Compound; Symmetry; Case; Theory; Remark; Result; expt.
cubic MgCuSn; F-43m; -; DFT-PBE; -; softest optical mode frequency at q = 0 (negative if unstable) 154.5 cm-1; -
CrB-type YbSi; -; -; DFT-PBEsol; -; softest optical mode frequency at q = 0 (negative if unstable) 92.88 cm-1; -
rhombohedral Al4PAsSb2; R3m; -; SevenNet-l3i5 (machine-learned potential); -; softest optical mode frequency at q = 0 (negative if unstable) 47.99 cm-1; -
hcp Hf; P63/mmc; -; SevenNet-0 (machine-learned potential); -; softest optical mode frequency at q = 0 (negative if unstable) 35.39 cm-1; -
SnSi4C5; I-4m2; -; PET-OMAD-S (machine-learned potential); -; softest optical mode frequency at q = 0 (negative if unstable) 135.2 cm-1; -
cubic SnSi7; P-43m; uniaxial [110] strain of +1.5%; DFT-PBEsol; -; softest optical mode frequency at q = 0 (negative if unstable) 90.68 cm-1; -
tetragonal Hf2PtNiGe2; P-4m2; biaxially strained by +2% in the (001) plane; DFT-PBE; -; softest optical mode frequency at q = 0 (negative if unstable) 100.2 cm-1; -
orthorhombic dicalcium silicide; -; sheared by +1.8% between the [100] and [010] axes; DFT-PBEsol; -; softest optical mode frequency at q = 0 (negative if unstable) 94.05 cm-1; -
tetragonal Sr2AgCrO4; P4/mmm; -; PET-OMat-S (machine-learned potential); not the ground state; softest optical mode frequency at q = 0 (negative if unstable) 72.10 cm-1; -
YRu2P2; I4/mmm; -; PET-OMat-S (machine-learned potential); -; softest optical mode frequency at q = 0 (negative if unstable) 113.8 cm-1; -
tungsten disulfide; -; two-dimensional (2D) nanosheet, at the lattice parameters of WSe2; MACE-MPA-0 (machine-learned potential); -; softest optical mode frequency at q = 0 (negative if unstable) 239.7 cm-1; -
cinnabar (mercury sulfide); -; -; PBE+D3(BJ); -; softest optical mode frequency at q = 0 (negative if unstable) 33.97 cm-1; -
InAlO3; R3m; -; DFT-PBEsol; -; "softest optical mode frequency at q = 0 (negative if unstable) 179.9 cm-1; average high-frequency dielectric constant 4.011; orientationally averaged refractive index in the long-wavelength limit 2.003; birefringence n_∥ − n_⊥ relative to the optic axis -0.068"; -
molybdenum diselenide; -; two-dimensional (2D) nanosheet, +2% in-plane uniaxial strain perpendicular to the shortest lattice vector; Stillinger-Weber (force field); -; softest optical mode frequency at q = 0 (negative if unstable) 166.2 cm-1; -
hexagonal La5Pb3Cl; P63/mcm; -; PET-OMat-S (machine-learned potential); -; softest optical mode frequency at q = 0 (negative if unstable) 36.22 cm-1; -
tetragonal SrCaZr2O6; P4mm; -; rigid-ion Morse (force field); doubtful; softest optical mode frequency at q = 0 (negative if unstable) -84.71 cm-1; -
tetragonal GaInAlN3; P4mm; -; PET-OMat-S (machine-learned potential); -; softest optical mode frequency at q = 0 (negative if unstable) 66.65 cm-1; -
monoclinic Ag2Cu3Al3; C2/m; -; PET-OMat-S (machine-learned potential); -; softest optical mode frequency at q = 0 (negative if unstable) -67.11 cm-1; -
W2SeTe3; -; sheet; DFT-PBE; -; softest optical mode frequency at q = 0 (negative if unstable) 74.06 cm-1; -
2H-tungsten diselenide; -; uniaxial [1-100] strain of -0.8%; MACE-MPA-0+D3(BJ) (machine-learned potential); -; softest optical mode frequency at q = 0 (negative if unstable) 22.84 cm-1; -
orthorhombic HfSnO4; Cmmm; uniaxial [010] strain of -1%; PET-MAD-S 1.6 (machine-learned potential); -; softest optical mode frequency at q = 0 (negative if unstable) 116.0 cm-1; -
tetragonal In2PAs; P-4m2; -; RPBE; -; softest optical mode frequency at q = 0 (negative if unstable) 59.42 cm-1; -
CaPbTi2O6; Pmm2; -; DFT-PBE; -; "softest optical mode frequency at q = 0 (negative if unstable) 78.14 cm-1; average high-frequency dielectric constant 5.302; orientationally averaged refractive index in the long-wavelength limit 2.303"; -
zinc-blende GaN; F-43m; +2.4% biaxial strain in the (110) plane; DFT-PBE; -; softest optical mode frequency at q = 0 (negative if unstable) 480.0 cm-1; -
trigonal C3Si; P3m1; -; DFT-PBEsol; -; softest optical mode frequency at q = 0 (negative if unstable) 324.7 cm-1; -
trigonal GaAl2As3; P3m1; -; GFN1-xTB (tight binding); -; softest optical mode frequency at q = 0 (negative if unstable) 43.27 cm-1; -
argutite (germanium dioxide); -; biaxially strained by -1.2% in the (001) plane; DFT-PBEsol; -; "softest optical mode frequency at q = 0 (negative if unstable) 147.5 cm-1; average high-frequency dielectric constant 4.359; orientationally averaged refractive index in the long-wavelength limit 2.088"; "unstrained GeO2 (P42/mnm): electronic permittivity 4.4 (along c); unstrained GeO2 (tetragonal, rutile, P42/mnm): refractive index 2.05"
wurtzite aluminum nitride; P63mc; biaxially strained by -1.5% in the (0001) plane; MEAM (force field); -; softest optical mode frequency at q = 0 (negative if unstable) 175.6 cm-1; -
rhombohedral Cs2LiLuCl6; R-3m; -; SevenNet-l3i5 (machine-learned potential); -; softest optical mode frequency at q = 0 (negative if unstable) 26.59 cm-1; -
trigonal Mg4TiSiO8; P3m1; -; PET-OMat-S (machine-learned potential); -; softest optical mode frequency at q = 0 (negative if unstable) 124.4 cm-1; -
Li4NH; I41/a; +2% biaxial strain in the (100) plane; DFT-r2SCAN; -; "softest optical mode frequency at q = 0 (negative if unstable) 171.1 cm-1; average high-frequency dielectric constant 4.622; orientationally averaged refractive index in the long-wavelength limit 2.150"; -
AgO; P42/mmc; +1.5% biaxial strain in the (001) plane; DFT (LDA); -; softest optical mode frequency at q = 0 (negative if unstable) 122.5 cm-1; -